ordered Ga0.5Al0.5N [P-4m2], at 10 GPa | DFT (PBEsol) | V/N: 10.4 Å^3/atom
LiTiNO [P-6m2] | PET-MAD-S 1.6 (machine-learned potential) | V/N: 10.0 Å^3/atom
titanium monoaluminide [P-6m2] | PET-OMAD-S (machine-learned potential) | V/N: 16.0 Å^3/atom
CaZnGe2 [R-3m] | DFT (LDA) | V/N: 19.5 Å^3/atom
Sb2Al3P5 [I-4m2], at 3 GPa | DFT (PBEsol) | V/N: 22.2 Å^3/atom
EuAuGe [P-6m2] | optB86b-vdW+U | V/N: 23.3 Å^3/atom [lab value: EuAuGe (Imm2): volume = 22.27 Å³/atom (diffraction)]
CsNaPdH2 [I4mm], +0.75% biaxial strain in the (001) plane | r2SCAN+D3(BJ)-ATM | V/N: 22.1 Å^3/atom
Hf2TiTe6 [P-3m1] | HSE06+D3(BJ) | V/N: 26.7 Å^3/atom
TiGeO4 [Cmmm], -0.75% uniaxial strain along [001] | DFT (PBEsol) | V/N: 9.9 Å^3/atom
Ti2TaAl3 [Pmmm] | DFT (PBEsol) | V/N: 16.0 Å^3/atom
In2AlP2Sb [P3m1] | MS-B86bl | V/N: 27.1 Å^3/atom
ordered Si0.5Ge0.5 [P3m1] | GFN1-xTB (tight binding) | V/N: 23.1 Å^3/atom
ordered GaTe0.25Se0.75 [Pm] | rVV10 | V/N: 27.3 Å^3/atom
SrOs2O6 [P-31m] | SevenNet-0 (machine-learned potential) | V/N: 14.6 Å^3/atom
BaBi2O4 [C2/m] | DFT (PBEsol) | V/N: 20.2 Å^3/atom
Sb2SSe2 [Pnnm] | DFT (r2SCAN) | V/N: 27.7 Å^3/atom